Computed values

crystal; symmetry; method; remark; calculated E_g [eV]; measured
Sc4Ti3O12; P-1, triclinic; r2SCAN; -; 3.28; -
thortveitite (Sc2Si2O7); -; r2SCAN+rVV10; -; 4.97; -
ordered PbZr0.25Ti0.75O3; I4mm, tetragonal; HSE06; -; 3.45; -
B3As2P; I-4m2, tetragonal; HSE06; -; 1.72; -
Sr3WO6; P21/c; r2SCAN; -; 3.57; -
Pd5CuHg3; I4mm, tetragonal; r2SCAN; -; 0.00; -
CuHgSeI; Pmma, orthorhombic; HSE06+D3; -; 1.88; -
Ca3BeO; Pm-3m, cubic; r2SCAN; -; 0.00; -
Hf2ZrN4; Fd-3m, cubic; r2SCANh; -; 1.77; -
Nb2SiTe4; P21/c; r2SCAN+rVV10; -; 0.16; band gap = 0.39 eV (monoclinic layered, 77 K, scanning tunnelling spectroscopy)
BeSe; P6_3/mmc, hexagonal; HSE06; -; 1.04; BeSe (F-43m): band gap = 4.2 eV
Pb6Bi4SnTe11Se2; P-1, triclinic; r2SCAN; -; 0.83; -
CsMgH3; P63/mmc; r2SCANh; -; 4.31; -
ordered Hf0.5Zr0.5S3; Pm, monoclinic; HSE06; -; 1.96; -
CuI; P4/nmm; HSE06 with spin-orbit coupling; -; 2.57; CuI (F-43m): band gap = 3.0 eV (approximate)
NaSnSi2As3; P6_3, hexagonal; HSE06; -; 0.24; -
BiCuSe2; R-3m; r2SCANh; -; 0.61; -
Ge6S7; Cmcm, orthorhombic; HSE06; -; 1.49; -
WB2S4; R3m; HSE06; -; 2.08; -
NaGa3N3H; P3m1, trigonal; HSE06; -; 1.96; -
BaMg2Sb2; P-3m1; DD-r2SCANH with spin-orbit coupling; -; 1.43; -
Cs2SmReN4; P2_1/m, monoclinic; DD-r2SCANH; 4f levels left out; 3.86; -
CuAu2VTe4; P-42m, tetragonal; r2SCAN; -; 0.45; -
ordered TcGa0.5Al0.5Si; C2, monoclinic; HSEsol; -; 1.40; -